DFT results

wurtzite aluminum phosphide, -3.6% biaxial strain in the (11-20) plane, other dimensions held; WC; lowest zone-centre optic mode frequency (negative when imaginary): 79.93 cm^-1
Ca2SrF6 [I4/mmm, no. 139]; DFT (LDA) (remark: without LO-TO splitting); maximum zone-center phonon frequency (no LO-TO splitting): 434 cm^-1
ordered Sn0.3125Ge0.0625Si0.625 [P2, no. 3]; GFN1-xTB (tight binding); cell volume per atom: 24 A^3/atom
Al2GaSb3 [I-4m2, no. 119], -1% uniaxial strain along [001]; DFT-PBEsol; cell volume per atom: 29 A^3/atom
Li2VNbO6 [R-3]; DFT-PBEsol; cell volume per atom: 10 A^3/atom
SrFeNO2 [P4/mmm], at 5 GPa; DFT-PBEsol; cell volume per atom: 11 A^3/atom
TaTiSi2 [Cmmm], on the lattice of ZrTiSi2; DFT-r2SCAN; D(E) averaged from about 0.2 eV below to about 0.2 eV above E_F: 0.506 states/eV per atom
L10 GaTi, +2.4% biaxial strain in the (001) plane; DFT-r2SCAN; computed E_gap: 0.0 eV
ordered Sn0.5Ge0.5 [C2/m, no. 12], +1.5% biaxial strain in the (001) plane; DFT-r2SCAN; N(E_F): 0.473 states/eV per atom
M'-yttrium tantalate; DFT-PBE; orientationally averaged effective hole mass (harmonic average): 1.843 mₑ
14H-silicon carbide, +3% biaxial strain in the (0001) plane; DFT-PBE; lattice constant a: 3.193 Å; c lattice constant: 35.28 Å; mass per unit volume: 2.992 g/cm^3; mean distance to the closest neighbouring atom: 1.907 Å; shortest center-to-vertex distance in the C coordination polyhedron: 1.905 Å; longest C–X distance (X = first-shell neighbor): 1.945 Å [experiment: unstrained SiC (P3m1): a = 3.08, c = 35.277 Å (diffraction); unstrained SiC (phase not stated): density = 3.2 g/cm³ (fiber)]
MgTiO3 (magnesium titanate) [I4/mcm, no. 140]; DFT (LDA) (remark: doubtful); orientationally averaged effective hole mass (harmonic average): 0.621 mₑ